| formula | space group | case | method | remark | result | measured |
|---|---|---|---|---|---|---|
| Hf2TiMoN4 | P4mm | - | LAK | doubtful: it includes the strain energy of another functional's geometry | E_f -1.40 eV atom⁻¹ | - |
| hexagonal ZnSe | - | - | PBE | - | C33 113.2 GPa; C44 22.25 GPa | - |
| NaMgP | P63mc | +1.5% biaxial strain in the (0001) plane | HSE06@PBE | - | computed electronic band gap 1.69 eV | - |
| CdPb3O4 | P4mm | - | MACE-MPA-0+D3(BJ) (machine-learned potential) | - | E_f -1.16 eV atom⁻¹ | - |
| TaPtS4 | P2/m | - | PBE+D3(BJ) | - | density 7.308 g/cm^3; nearest-neighbor distance averaged over all atoms 2.425 angstrom; lattice parameter a 5.490 angstrom; unit cell dimension b 3.495 angstrom; lattice constant c 5.973 angstrom; conventional unit cell angle β 90.50 ° | - |
| ZrTiPd2Sn2 | P-4m2 | - | PET-MAD-S 1.6 (machine-learned potential) | without LO-TO splitting | highest Γ-point phonon frequency 221 cm^-1 | - |
| Ta3W2N5 | Amm2 | - | PBEsol | - | E_f -0.94 eV atom⁻¹ | - |
| MnPb3Se2Te2 | Pm | - | r2SCAN | not the ground state | E_f -0.58 eV atom⁻¹ | - |
| Co2PtNiSi4 | Pm | at 6 GPa | WC | - | near-Fermi-level density of states (DOS, window half-width ≈ 0.2 eV) 0.289 states/eV per atom | - |
| Ba2SrTi3O9 | Amm2 | +0.8% biaxial strain in the (001) plane | PBEsol | doubtful | harmonic average of the effective mass of holes over crystal directions 1.219 m0 | - |
| Al2NAs | Pm | on the lattice of Ga2NAs | PW91 | - | near-Fermi-level density of states (DOS, window half-width ≈ 0.4 eV) 0.052 states/eV per atom | - |
| Sn3GeS8 | - | sheet, +3% uniaxial strain along a shortest lattice vector, other dimensions held | PBE | - | E_strain 7.134 meV per atom; 2D uniaxial stress σ (positive in tension) 1.877 N/m | - |
| Ba4PdO6 | R-3c | - | HSE06@PBE | - | computed lowest direct bandgap 2.903 eV | - |
| FeCo2Pt | Pmm2 | +2.4% uniaxial strain along [010], other dimensions held | LDA | - | magnetic moment per atom 1.55 μB per atom | - |
| theta-TaN | P-6m2 | -1.2% biaxial strain in the (0001) plane | PBE | without LO-TO splitting | highest Γ-point phonon frequency 543 cm^-1 | - |
| SrFe2OS2 | Pmmn | - | PBEsol | - | maximum spin magnetic moment on a single atom 2.918 μ_B | ordered moment 3.31 μB (for Fe, 10 K, neutron powder diffraction) |
| GaP | Pa-3 | - | GFN1-xTB (tight binding) | without LO-TO splitting | highest Γ-point phonon frequency 333 cm^-1 | GaP (zincblende, F-43m): highest zone-centre phonon 365 cm⁻¹ (quoted experimental phonon frequency) |
| HfTa4C5 | R-3m | - | PBEsol | - | E_f -0.77 eV atom⁻¹ | - |
| 1T-PdTe2 | - | - | WC | - | V/N 23.9 Å³ per atom | volume 23.90 Å³/atom (113 K, diffraction) |
| PbCdSe2 | R-3m | +1.5% biaxial strain in the (0001) plane | PBEsol | doubtful: the gap is so narrow that the bands may be inverted | harmonic average of the effective mass of holes over crystal directions 0.264 m0 | - |
| Cu2BiSb | P-6m2 | -2% biaxial strain in the (0001) plane | PET-OMAD-S (machine-learned potential) | - | E_strain 6.526 meV per atom; ⟨σ∥⟩ (tension positive) -2.671 GPa | - |
| CaCr2CGe | Cmcm | - | PBE | - | V/N 14.8 Å³ per atom | - |
| NbTi3O8 | C2/m | -2.4% uniaxial strain along [100] | PBE | - | lattice parameter a 9.187 angstrom; unit cell dimension b 6.001 angstrom; lattice constant c 4.773 angstrom; density 4.600 g/cm^3; nearest-neighbor distance averaged over all atoms 1.982 angstrom; shortest Nb–neighbor distance in the first coordination shell 2.000 angstrom | - |
| CuCl | Fm-3m | - | GW (G0W0 from PBEsol) | - | computed electronic band gap 1.51 eV | CuCl (γ): band gap 3.4 eV (direct) |
| cubic perovskite SrNbO3 | Pm-3m | +2.4% biaxial strain in the (001) plane | PBEsol | - | ⟨σ∥⟩ (tension positive) 8.422 GPa | - |
| TaV2CN2 | Amm2 | -2.4% biaxial strain in the (001) plane | PET-OMAD-S (machine-learned potential) | - | E_strain 24.37 meV per atom; ⟨σ∥⟩ (tension positive) -18.58 GPa | - |
| In2AlSb2As | P3m1 | - | PBEsol | - | E_f -0.13 eV atom⁻¹ | - |
| PtSe2 | - | sheet, +1% uniaxial strain in its plane, at right angles to a shortest lattice vector | PET-OMAD-S (machine-learned potential) | without LO-TO splitting | highest Γ-point phonon frequency 236 cm^-1 | - |
| Pd2Ni5 | Immm | - | PBE | - | V/N 12.3 Å³ per atom | - |
| HfSe2 | P42/nmc | at 1 GPa | PBE | - | volume strain εV -1.240 % | - |
| Pt5Pd3Si8 | Pm | +1% uniaxial strain along [001] | PBEsol | - | near-Fermi-level density of states (DOS, window half-width ≈ 0.4 eV) 0.261 states/eV per atom; E_strain 0.857 meV per atom; tension-positive uniaxial stress 1.710 GPa | - |
| Bi2Sb2STe5 | C2/m | - | PBE+D3(BJ) | - | minimum optical phonon frequency ω_min at the Γ point (imaginary modes negative) 38.20 cm^-1 | - |